Calculated properties

According to DFT-r2SCAN, Ag2H6SeSO10 [P1, no. 1] has a mean atomic volume of 11.6 A^3/atom. At the PET-MAD-S 1.6+D3(BJ) (machine-learned potential) level, otavite (CdCO3) [R-3c] shows a mean atomic volume of 11.4 A^3/atom. Experiment gives CdCO3 (R-3c) a volume of 11.39 Å³/atom (diffraction). At the rigid-ion Morse (force field) level, rhombohedral magnesium oxide [R-3m] ((0001) biaxial strain, ε = +1%) shows a mean atomic volume of 9.8 A^3/atom. In experiments on unstrained MgO (Fm-3m), the volume is 9.34 Å³/atom (diffraction). At the PET-OMat-S (machine-learned potential) level, Fe3AlSi [Pm-3m] shows a mean atomic volume of 14.4 A^3/atom. According to DFT-PBEsol, orthorhombic tantalum niobium silicide (Ta<sub>2</sub>NbSi<sub>6</sub>) [C222] ((001) biaxial strain, ε = +1%) has a mean atomic volume of 14.6 A^3/atom. At the DFT-PBEsol level, monoclinic Nb<sub>6</sub>C<sub>5</sub> ((001) biaxial strain, ε = +1.2%) shows a mean atomic volume of 12.1 A^3/atom. In the lab, unstrained Nb6C5 (C2/m) shows a volume of 12.00 Å³/atom (diffraction). At the DFT-PBEsol level, monoclinic ordered YSc<sub>0.5</sub>In<sub>0.5</sub>N<sub>2</sub> [P2/m] ((001) biaxial strain, ε = -0.8%) shows a mean atomic volume of 12.9 A^3/atom. According to GFN1-xTB (tight binding), cubic Ti<sub>5</sub>SiN<sub>8</sub> [F-43m] has a mean atomic volume of 9.2 A^3/atom. According to optB88-vdW, trigonal ordered W<sub>0.5</sub>Mo<sub>0.5</sub>N [P-3m1] has a mean atomic volume of 10.3 A^3/atom. According to SevenNet-l3i5 (machine-learned potential), orthorhombic Pd-Au-Sn compound Pd<sub>3</sub>Au<sub>3</sub>Sn<sub>2</sub> [Pmm2] has a mean atomic volume of 18.0 A^3/atom. According to DFT-r2SCAN, RuNi3Si8 [Cmmm] has a mean atomic volume of 13.4 A^3/atom. According to DFT-PBEsol, hexagonal ZnMgPF [P-6m2] has a mean atomic volume of 17.1 A^3/atom.